* hexagonal CsNiI3(10-10) surface (#194), 13.7 Å film: HSEsol (remark: not the ground state) ionization energy 5.53 eV
* silicon arsenide, neutral Si vacancy (VSi) (site 3 of 3) in a sheet, 36-atom cell: HSE06 ionization energy 5.47 eV
* strontia, slab cut parallel to the (10-11) plane, about 15 Å thick, with Se for the outermost O: PBEsol ionization energy 6.26 eV
* hexagonal SrAgP(11-20) surface (#194), 4.4 Å film: HISS ionization energy 3.79 eV
* tetragonal Li2BaGeO4(100) surface (#121), 13.4 Å film: rVV10 ionization energy 5.92 eV
* Cs2SiH2F4 (C2/m), (010) surface, 8.8 Å film: optB88-vdW ionization energy 5.97 eV
* monoclinic W2S3Te (#12), isolated sheet, 4 layers: rVV10 ionization energy 4.37 eV
* monoclinic In2GaAlS6(110) surface (#15), 8.3 Å film: PBEsol ionization energy 6.21 eV
* triclinic Mg2Ta2O7(010) surface (#2), 10.3 Å film: r²SCAN ionization energy 7.01 eV
* NbVO5 (P4/nmm), (100) surface, 10.2 Å film: PBEsol+U ionization energy 7.21 eV
* monoclinic CaLa2HfO6(010) surface (#14), 9.0 Å film: HISS+SOC ionization energy 6.72 eV
* orthorhombic Ge2SSe (#26), isolated sheet, 3 layers: rev-vdW-DF2 (remark: doubtful) ionization energy 4.91 eV [measured: Ge2SSe (alloy, Pnma): ionisation energy = 5.6 eV (XPS)]
* tetragonal Cs2CaCl2I2(100) surface (#139), 10.8 Å film: r²SCAN ionization energy 5.65 eV
* monoclinic Ga3Al3Sb2PAs3(010) surface (#8), 18.4 Å film: PBEsol+D3 ionization energy 4.81 eV
* WMoS2Se2 (P2/m), sheet, 1 layer: HSE06+D3 (remark: doubtful) ionization energy 6.30 eV
* monoclinic TiMo2S6 (#8), isolated sheet, 2 layers: r2SCAN+D3(BJ) ionization energy 6.20 eV
* H3OBr, sheet: HISS (remark: doubtful) ionization energy 8.95 eV
* trigonal Al4N2PAs(11-20) surface (#156), 8.8 Å film: HLE17 ionization energy 6.02 eV
* trigonal SrRuNiO6(11-20) surface (#149), 7.5 Å film: HSE06 (remark: doubtful: this k-mesh is coarse for a metal) ionization energy 7.15 eV
* trigonal lithium hexafluoroplumbate(11-20) surface (#162), 10.1 Å film: HISS ionization energy 9.97 eV
* monoclinic Ba2AlSiP(010) surface (#11), 17.3 Å film: PBEsol ionization energy 3.01 eV
* trigonal Mg2Al2S3Te2 (#164), isolated sheet, 1 layer: rev-vdW-DF2 ionization energy 5.45 eV
* Cs2MgBr4 (I4/mmm), (100) surface, 10.7 Å film: r2SCAN+SOC ionization energy 5.61 eV
* monoclinic LuSbI6 (#5), isolated sheet, 3 layers: HISS ionization energy 6.87 eV
* monoclinic iridium diphosphide(010) surface (#14), 5.8 Å film: r2SCAN+D3(BJ)-ATM ionization energy 5.46 eV
* trigonal YbAl2Ge2(0001) surface (#164), 6.7 Å film: HSE12s+SOC ionization energy 4.51 eV
* monoclinic RbBeI3(001) surface (#12), 12.0 Å film: PBEsol ionization energy 5.71 eV
* CdMn2Br6, neutral Br vacancy (VBr) in a sheet, 36-atom cell: PBEsol ionization energy 4.17 eV
* rhombohedral MgCdHg2Te4(11-20) surface (#160), 9.2 Å film: PBEsol ionization energy 5.19 eV
* monoclinic Ga4SiO8(001) surface (#12), 15.1 Å film: PBEsol+D3(BJ) ionization energy 6.65 eV
* Mn2ZrWO8 (Cmmm), (010) surface, 10.5 Å film: PBEsol (remark: not the ground state) ionization energy 6.02 eV
* orthorhombic Ag2SnTiS4(010) surface (#31), 13.1 Å film: HISS ionization energy 6.24 eV